tetragonal AuTa (#123) (constrained to the TaPt lattice) was studied in PET-OMat-S (machine-learned potential), where its lowest q = 0 optical phonon frequency ν_opt (minus sign if imaginary) equals 118.0 1/cm.
Within HSE06, rhombohedral IrLa2Ca (#160) (at 6 gigapascals) (remark: without LO-TO splitting) is found to have a top zone-centre optical mode of 163 1/cm.
tetragonal ZnCoZrSc (#99) (strained +4.5% in shear between [001] and [100]) was studied in PBEsol+SOC, where its calculated bandgap equals 0.00 eV.
Within SCAN+rVV10, rhombohedral AuYSe2 (#166) is found to have a ΔHf of -1.26 eV/atom.
tetragonal Sc3S4 (#139) ((100) in-plane biaxial strain of +0.8%) was studied in r2SCAN, where its room-temperature resistivity equals 28.1 μΩ-cm.
monoclinic Ba4SbAs3O14 (#12) was studied in SevenNet-l3i5 (machine-learned potential), where its shear modulus (VRH average) equals 70.11 GPa, its Hill Young's modulus EH equals 176.0 GPa, its max. Γ phonon freq. (computed cell) equals 716.9 1/cm, its Poisson's ratio νH in the Hill approximation equals 0.255, its polycrystalline P-wave velocity equals 5.967 km s⁻¹ and its aggregate shear-wave velocity VS equals 3.421 km s⁻¹.
CuHg2GaTeSe2S (P1) was studied in r2SCAN, where its volume equals 25.9 A^3/atom.
Within r2SCAN, B8 MgTe is found to have a volume of 26.3 A^3/atom. Experimentally, MgTe (P63mc) has a volume of 33.00 Å³/atom (diffraction).
Cu2ZnSnSe3Te (Cm) (-2.4% biaxial strain in the (001) plane) was studied in HSE06 (remark: doubtful), where its calculated bandgap equals 0.61 eV.
rhombohedral SnSc2N (#166) was studied in r2SCAN, where its electronic density of states near the Fermi level (within about 0.2 eV) equals 0.284 states/eV per atom, its avg. Fermi velocity vF equals 5.836 10⁵ m/s, its ħω_p (directional average) equals 3.988 eV, its (ρλ)_avg over directions equals 19.55 10⁻¹⁶ Ω m² and its basal-plane ρλ equals 14.53 10⁻¹⁶ Ω m².
orthorhombic Ni2CuCa2 (#71) was studied in PET-OMat-S (machine-learned potential), where its bulk modulus K equals 65 GPa.
Within HSE06, hexagonal NaRb2P (#194) is found to have a calculated Eg^dir of 0.829 eV.
Within LDA, tetragonal In2SbBi (#122) is found to have a ΔHf of -0.05 eV/atom.
Within r2SCAN, C40 TaGe2 is found to have a ΔHf of -0.19 eV/atom.
cubic Ge3P4 (#227) was studied in mTASK, where its calculated bandgap equals 0.00 eV.
Pb2ZnS3 (Immm) (on the lattice of Pb2CdS3) was studied in HISS, where its calculated bandgap equals 1.07 eV.
Within r2SCAN, triclinic Bi3AgS6 (#2) is found to have a volume of 24.8 A^3/atom.
Within rVV10, tetragonal NiPtHfSi2 (#119) is found to have a ΔHf of -0.64 eV/atom.
Within LDA, MgHfN2 (R-3m) (-1.5% uniaxial strain along [0001]) is found to have a volume of 10.7 A^3/atom.
3R-MoS2 was studied in rVV10, where its volume equals 18.5 A^3/atom. Experiment gives MoS2 (R3m) a volume of 17.61 Å³/atom (diffraction).
Au4Ag2ZnCd (I4/mmm) (+3% uniaxial strain along [110]) was studied in PBEsol, where its volume equals 16.9 A^3/atom.
orthorhombic Li4Cs2AsSb (#25) was studied in PBEsol (remark: doubtful), where its average high-frequency dielectric constant equals 6.582 and its isotropically averaged refractive index n(λ → ∞) equals 2.566.
Within PET-OMat-S (machine-learned potential), Mo2Co3Ni (P-6m2) is found to have a ΔHf of 0.19 eV/atom.
Within GLLB-SC, orthorhombic Cd2Mg2SeTe3 (#38) is found to have a hole effective mass (harmonic mean over directions) of 0.394 m_0.